Computed values

- La2Ti2O7 (C2/m): DFT-r2SCAN lattice parameter a 7.484 Å, unit cell dimension b 9.593 Å, c-axis lattice parameter 5.157 Å, mass density 4.440 g/cm^3, average nearest-neighbor distance ⟨d$_{NN}$⟩ 1.924 Å, angle between the a and c axes of the conventional cell 101.2 deg; vs measured: La2Ti2O7 (P21): density 5.6 g/cm³
- Mg4ZnO5 (R-3m): DFT-r2SCAN lattice parameter a 2.979 Å, c-axis lattice parameter 36.46 Å, mass density 4.313 g/cm^3, average nearest-neighbor distance ⟨d$_{NN}$⟩ 2.100 Å, min. O–1NN distance 2.088 Å, longest O bond length in the first coordination shell 2.135 Å
- Mg$_{2}$ZnCd$_{3}$Se$_{3}$Te$_{3}$ (Cm): DFT-HSE06 lattice parameter a 7.617 Å, unit cell dimension b 13.20 Å, c-axis lattice parameter 7.654 Å, mass density 4.900 g/cm^3, average nearest-neighbor distance ⟨d$_{NN}$⟩ 2.646 Å, angle between the a and c axes of the conventional cell 109.4 deg
- B2 VRu (Pm-3m): DFT-r2SCAN lattice parameter a 2.986 Å, mass density 9.479 g/cm^3, average nearest-neighbor distance ⟨d$_{NN}$⟩ 2.586 Å, min. V–1NN distance 2.586 Å, longest V bond length in the first coordination shell 2.586 Å; vs measured: a = 3 Å (diffraction)
- BaPtWO$_{6}$ (P312): DFT-r2SCAN lattice parameter a 5.293 Å, c-axis lattice parameter 5.705 Å, mass density 7.345 g/cm^3, average nearest-neighbor distance ⟨d$_{NN}$⟩ 2.022 Å
- Ti$_{4}$N$_{5}$ (I4/m): DFT-r2SCAN lattice parameter a 6.661 Å, c-axis lattice parameter 4.127 Å, mass density 4.742 g/cm^3, average nearest-neighbor distance ⟨d$_{NN}$⟩ 2.038 Å
- MgZnSSe (Pmm2), at 2 GPa: DFT-r2SCAN lattice parameter a 3.939 Å, unit cell dimension b 3.976 Å, c-axis lattice parameter 5.623 Å, mass density 3.784 g/cm^3, average nearest-neighbor distance ⟨d$_{NN}$⟩ 2.387 Å, min. Se–1NN distance 2.430 Å
- Ti2Ru3IrAl2 (P4/mmm): DFT-r2SCAN lattice parameter a 3.030 Å, c-axis lattice parameter 12.09 Å, mass density 9.653 g/cm^3, average nearest-neighbor distance ⟨d$_{NN}$⟩ 2.614 Å
- SnSi$_{6}$C (P3m1): DFT-PBEsol lattice parameter a 3.726 Å, c-axis lattice parameter 12.63 Å, mass density 3.271 g/cm^3, average nearest-neighbor distance ⟨d$_{NN}$⟩ 2.270 Å, min. C–1NN distance 2.197 Å, longest C bond length in the first coordination shell 2.204 Å
- ZrVAu (P4/nmm), at 2.5 GPa: DFT-r2SCAN lattice parameter a 3.351 Å, c-axis lattice parameter 9.349 Å, mass density 10.73 g/cm^3, average nearest-neighbor distance ⟨d$_{NN}$⟩ 2.776 Å, average nearest-neighbor distance at the 12-coordinate Au site 2.998 Å
- AlSeCl (P3m1): HSE06+D3 lattice parameter a 3.782 Å, c-axis lattice parameter 6.458 Å, mass density 2.935 g/cm^3, average nearest-neighbor distance ⟨d$_{NN}$⟩ 2.197 Å, average distance between Se and its 3 nearest neighbours 2.430 Å; vs measured: AlSeCl (monoclinic, P21/m): density 2.43 g/cm³
- Ba4Hf3O10 (I4/mmm), at 8 GPa: DFT-r2SCAN lattice parameter a 4.110 Å, c-axis lattice parameter 29.62 Å, mass density 8.261 g/cm^3, average nearest-neighbor distance ⟨d$_{NN}$⟩ 2.215 Å, min. Ba–1NN distance 2.554 Å, longest Ba bond length in the first coordination shell 2.914 Å